{"formula": "α-lanthanum metaborate", "xc": "HSE06 hybrid DFT", "volume per atom [Å³ per atom]": 11, "experiment": "volume = 10.53 Å³/atom (diffraction)"}
{"formula": "RuB4", "sg": "Pmmn", "xc": "r2SCAN meta-GGA", "calculated density [g/cm^3]": 5.93, "energy above the convex hull of competing phases [meV per atom]": 98, "cohesion energy [eV/atom]": 6.28, "DOS at the Fermi level [per eV per atom]": 0.05}
{"formula": "CdMgSSe", "sg": "Pna2_1", "case": "temperature: 600, bands: hse06, carriers: electrons, doping: 19", "xc": "AMSET without the carriers' screening of phonons (r2SCAN's bands fitted to HSE06's, with spin-orbit coupling)", "AMSET electron drift mobility at T = 600 K [cm²/Vs]": 53, "μe (AMSET, 600 K, second-best axis) [cm²/Vs]": 53, "fraction of electron scattering due to polar phonons in the pure crystal at 600 K [%]": 96, "intrinsic electron–polar-phonon scattering rate at 600 K [per ps]": 140.9, "μe (n = 10¹⁹ cm⁻³, 600 K, AMSET) [cm²/Vs]": 43, "AMSET n-type conductivity at 600 K for n = 10¹⁹ cm⁻³ [S/cm]": 69}
{"formula": "huntite-type yttrium gallium borate", "sg": "R32", "xc": "HSE06 hybrid DFT", "calculated energy band gap [eV]": 6.8}
{"formula": "DyPdZn", "sg": "P-62m", "xc": "anisotropic Eliashberg theory in r2SCAN", "Tc (anisotropic Eliashberg, r2SCAN) [K]": 2.5}
{"formula": "InO3Sc", "sg": "P6_3cm", "xc": "r2SCAN meta-GGA", "ΔHf [eV/atom]": -2.7}
{"formula": "NiO", "sg": "Fm-3m", "case": "temperature: 300", "xc": "HSE06 hybrid DFT", "remark": "without scattering by spins", "lattice contribution to the thermal conductivity at room temperature, maximum over all directions (Boltzmann transport, HSE06) [W/mK]": 39.92, "average isotopically pure lattice thermal conductivity at room temperature (BTE, HSE06) [W/mK]": 41.33, "lattice thermal conductivity κa at room temperature (Boltzmann transport, HSE06 hybrid functional) [W/mK]": 39.92, "lattice thermal conductivity κb at room temperature from HSE06 BTE calculations [W/mK]": 39.92, "lattice thermal conductivity along the c axis at room temperature (BTE, HSE06) [W/mK]": 39.92, "experiment": "thermal conductivity = 45 W/(m K) (298 K), thermal conductivity = 30 W/(m K) (300 K)"}
{"formula": "AlMoO3", "sg": "P21/m", "xc": "r2SCAN meta-GGA", "compression modulus [GPa]": 145}
{"formula": "NbSb3O7", "sg": "P-1", "xc": "r2SCAN+rVV10", "magnetic moment [μB per atom]": 0.0}
{"formula": "BClF4Pb", "sg": "Pmn2_1", "xc": "r2SCAN+rVV10", "calculated density [g/cm^3]": 5.42, "energy above the convex hull of competing phases [meV per atom]": -15, "cohesion energy [eV/atom]": 4.74}
{"formula": "BaMg2Si2", "sg": "I4/mmm", "xc": "optB86b-vdW", "volume per atom [Å³ per atom]": 24, "experiment": "volume = 23.98 Å³/atom (diffraction)"}
{"formula": "MgZn2O3", "sg": "Cmc21", "xc": "Boltzmann equation in r2SCAN", "proportion of κL due to wave-like phonon tunnelling at room temperature (Boltzmann equation, r2SCAN) [%]": 0.79, "anisotropy factor κ_lat(max)/κ_lat(min) at room temperature from the BTE with the r2SCAN meta-GGA": 1.25, "lattice thermal conductivity along the least conductive direction at room temperature (BTE, r2SCAN) [W/mK]": 23.73, "mean relative phonon linewidth at room temperature (BTE, r2SCAN) [%]": 0.94, "isotropic average of the lattice thermal conductivity at room temperature at the r2SCAN level [W/mK]": 26.0}